Computed values

* IrSb$_2$Sc$_6$ in P$\bar{6}$2m: GGA-PBEsol enthalpy of formation -0.8 eV atom⁻¹
* Al$_2$In$_3$N$_6$Sc in P31m: WC (remark: doubtful: it includes the strain energy of another functional's geometry) enthalpy of formation -0.7 eV atom⁻¹
* InGaAl3As3Sb2 in C222: PET-OMat-S+D3(BJ) (machine-learned potential) enthalpy of formation -0.2 eV atom⁻¹
* La3Pd in Pnma: GGA-PBEsol enthalpy of formation -0.4 eV atom⁻¹
* zeta-Cu$_{10}$Sn$_3$ in P6$_3$/m: PET-MAD-S 1.6 (machine-learned potential) enthalpy of formation 0.0 eV atom⁻¹
* AlGe$_4$In$_5$Rh$_2$Y$_6$ in Amm2: GGA-PBEsol enthalpy of formation -0.8 eV atom⁻¹
* AsRhTi in P$\bar{6}$2m: r²SCAN+SOC (remark: doubtful: it includes the strain energy of another functional's geometry) enthalpy of formation -0.9 eV atom⁻¹
* AsLiSn in R$\bar{3}$m: GAM (remark: doubtful: it relaxed to a cell whose proportions differ from the given one's by over 8%) enthalpy of formation -0.1 eV atom⁻¹
* As$_2$Ga$_3$In$_2$N$_3$ in Cm: r²SCAN enthalpy of formation -0.2 eV atom⁻¹
* SrAl$_2$O$_4$ (strontium monoaluminate) in Ama2: mBEEF (remark: doubtful: it includes the strain energy of another functional's geometry) enthalpy of formation -3.4 eV atom⁻¹; vs experiment: SrAl2O4 (α, P21): formation enthalpy -2338.9 kJ/mol (298 K)
* Ge$_2$NiPr in Cmcm: GGA-PBEsol enthalpy of formation -0.7 eV atom⁻¹
* P$_2$SSbSc$_4$ in Cmmm: LDA (remark: doubtful: it includes the strain energy of another functional's geometry) enthalpy of formation -1.5 eV atom⁻¹
* NiTa$_3$V$_2$ in Cmmm: PET-OMat-S (machine-learned potential) enthalpy of formation 0.0 eV atom⁻¹
* GeMo$_2$Si$_3$ in P4mm: mBEEF (remark: doubtful: it includes the strain energy of another functional's geometry) enthalpy of formation -0.3 eV atom⁻¹
* BrI$_2$La in Cmcm, 2D sheet, 1L: rMS-RPBEl (remark: doubtful: it includes the strain energy of another functional's geometry) enthalpy of formation -1.7 eV atom⁻¹
* In$_5$MnRh$_6$ in Cmmm: BEEF-vdW (remark: doubtful: it includes the strain energy of another functional's geometry) enthalpy of formation -0.4 eV atom⁻¹
* Ag$_3$AuLa$_6$ in Amm2: r²SCAN+D3(BJ)-ATM enthalpy of formation -0.3 eV atom⁻¹
* Ba$_2$CaGe$_6$Ni$_3$Sn$_3$ in Fmm2: SevenNet-l3i5 (machine-learned potential) enthalpy of formation -0.4 eV atom⁻¹
* Cu$_2$HgSe$_2$SiTe$_2$ in Fmm2: HSE06 enthalpy of formation -0.3 eV atom⁻¹
* I$_6$LiNaRe in P312: r²SCAN+rVV10 (remark: not the ground state) enthalpy of formation -0.9 eV atom⁻¹
* SnSbTe3 in P21/m: r²SCAN+rVV10 enthalpy of formation -0.2 eV atom⁻¹
* GdCuO3 in Pnma: MACE-MPA-0 (machine-learned potential) enthalpy of formation -2.2 eV atom⁻¹
* CGe$_5$Si$_4$Sn$_2$ in R3: SG4 (remark: doubtful: it includes the strain energy of another functional's geometry) enthalpy of formation 0.2 eV atom⁻¹
* rhombohedral perovskite potassium metaniobate: SevenNet-0+D3(BJ) (machine-learned potential) enthalpy of formation -2.5 eV atom⁻¹; vs experiment: KNbO3 (orthorhombic perovskite, Amm2): formation enthalpy -1336 kJ/mol (powder, 298 K, oxide melt solution calorimetry with thermochemical cycle)